DFT results

| compound | space group | system | theory | result | experiment |
|---|---|---|---|---|---|
| Ti₂GaC | R3m, No. 160 | +1% uniaxial strain along [1-100] | DFT (PBEsol) | N(E) within ~0.2 eV of EF 0.324 states/eV per atom; average Fermi velocity 4.392 10⁵ m/s; strain energy 1.221 meV per atom; uniaxial stress (tension positive) 2.872 GPa | - |
| Sc₄AsSe₃ | Cmmm, No. 65 | +3% uniaxial strain along [010], other dimensions held | r2SCAN meta-GGA | N(E) within ~0.2 eV of EF 0.502 states/eV per atom; strain energy 9.589 meV per atom; uniaxial stress (tension positive) 4.814 GPa | - |
| Sc₃Mn₂PtGe₃ | Amm2, No. 38 | spins alternating (010) planes | vdW-DF2 | N(E) within ~0.2 eV of EF 0.976 states/eV per atom; maximum local spin moment 2.752 Bohr magnetons; energy difference ΔE with respect to the ferromagnetically initialised state 3.45 meV per Mn atom | - |
| ordered Sb₀.₅P₀.₅As₂Al₂ | Imm2, No. 44 | - | HSE06 hybrid DFT | N(E) within ~0.2 eV of EF 0.112 states/eV per atom | - |
| Ru₃Ag₂Cu₂ | I4mm, No. 107 | - | DFT (PBEsol) | N(E) within ~0.2 eV of EF 0.962 states/eV per atom | - |
| ordered VZr₀.₅Ti₀.₅Si₂ | Pm, No. 6 | - | DFT (PBEsol) | N(E) within ~0.2 eV of EF 0.670 states/eV per atom | - |
| Hf₆CoGa₂ | P6̄2m, No. 189 | at 16 GPa | DFT-LDA | N(E) within ~0.2 eV of EF 0.974 states/eV per atom | - |
| Mo₄W₅ | P3̄m1, No. 164 | - | LDA (VWN) | N(E) within ~0.2 eV of EF 0.526 states/eV per atom | - |
| LaCr₂SiGeC | P4mm, No. 99 | - | HISS | N(E) within ~0.2 eV of EF 0.217 states/eV per atom; spin polarisation near the Fermi level 41.80 %; maximum local spin moment 2.627 Bohr magnetons | - |
| Cd4Pd2GaAl | P-6m2 | -2.4% biaxial strain in the (0001) plane | r2SCAN meta-GGA | N(E) within ~0.2 eV of EF 0.192 states/eV per atom; half-trace of the in-plane stress tensor (compression negative) -5.668 GPa | - |
| Ga₂Sb₂NP₃ | P3m1, No. 156 | - | DFT (PBEsol) | N(E) within ~0.2 eV of EF 0.219 states/eV per atom | - |
| Hf2ReS3Se3 | Cm | - | rVV10 | N(E) within ~0.2 eV of EF 0.246 states/eV per atom | - |
| LuMn₂Ge₂ | I4/mmm, No. 139 | - | SCAN+rVV10 | N(E) within ~0.2 eV of EF 0.566 states/eV per atom; spin polarisation near the Fermi level -41.20 %; maximum local spin moment 3.604 Bohr magnetons | ordered moment = 2.32 μB (polycrystal, for Mn, 2 K, neutron powder diffraction) |
| AuAg | P2₁/m, No. 11 | - | r2SCAN meta-GGA | N(E) within ~0.2 eV of EF 0.245 states/eV per atom; average Fermi velocity 12.42 10⁵ m/s; GH 30.35 GPa; E_Hill 84.27 GPa; Poisson's ratio (Hill) 0.388; longitudinal sound velocity vl (polycrystalline) 3.382 km/s | - |
| YNiCuZn | R3m, No. 160 | +1% uniaxial strain along [11-20] | SOGGA11 | N(E) within ~0.2 eV of EF 0.612 states/eV per atom; average Fermi velocity 4.928 10⁵ m/s; strain energy 0.430 meV per atom; uniaxial stress (tension positive) 0.945 GPa | - |
| NiIrCu₆ | P4/mmm, No. 123 | +2% biaxial strain in the (001) plane | AM05 | N(E) within ~0.2 eV of EF 0.666 states/eV per atom | - |